Q: What does r²SCAN0 give for Sr3Ca2Bi2O2 in P-4m2?
A: The calculated band gap is 2.1 eV.

Task: estimate the r²SCAN+D3(BJ)-ATM result for BeZn4S3Se2 in R3m.
Answer: mean electronic relative permittivity 5.684, long-wavelength refractive index (mean over directions) 2.384 and birefringence (extraordinary less ordinary index) 0.015

Task: estimate the GGA-PBEsol result for magnesium aluminium oxide spinel (-1.6% biaxial strain in the (111) plane) (remark: without LO-TO splitting).
Answer: highest zone-center phonon frequency 768 cm-1
Measurements on unstrained MgAl2O4 (cubic spinel, Fd-3m) find a highest zone-centre phonon of 768 cm⁻¹ (single crystal, confocal Raman).

Task: estimate the DFT-LDA result for Sr2Cd2SiGe in P4mm.
Answer: volume 24 Å³/atom

Task: estimate the r²SCAN+rVV10 result for chalcostibite CuSbS2 in Pnma (+1% uniaxial strain along [001]).
Answer: energy relative to the unstrained cell 0.389 meV/atom and uniaxial stress, positive in tension 0.597 GPa

Q: What does PET-OMAD-S (machine-learned potential) give for strontium tungsten oxide in P2/c?
A: The volume is 14 Å³/atom.

Task: estimate the SevenNet-0 (machine-learned potential) result for WRu2Ir in P4/mmm.
Answer: shear modulus (Hill average) 88.69 GPa, Young's modulus (Hill average) 243.0 GPa, elastic constant C11 375.4 GPa, elastic constant C12 274.6 GPa, elastic constant C13 279.0 GPa and elastic constant C33 383.8 GPa

Task: estimate the OFR2 result for TiWRu2 in Cmcm (remark: doubtful: it includes the strain energy of another functional's geometry).
Answer: formation energy -0.3 eV/atom

Q: What does DFT-LDA give for LiNiAl2 in Fm-3m (on the lattice of LiPtAl2)?
A: The density of states within about 0.2 eV of the Fermi level is 0.263 states/eV per atom, the mean Fermi velocity is 9.159 10⁵ m/s and the largest spin moment on one atom is 0.000 μB.

Task: estimate the HSE03 result for VNi2Zn in P4/mmm (on the lattice of VRu2Zn).
Answer: calculated band gap 0.0 eV

Q: What does HSE06 hybrid DFT give for ZrCuNi3Ga in R3m?
A: The volume is 13 Å³/atom.

Task: estimate the PET-OMat-S (machine-learned potential) result for ordered AlTe0.5S0.5 in R3m (on the lattice of Ga2TeS) (remark: without LO-TO splitting).
Answer: highest zone-center phonon frequency 310 cm-1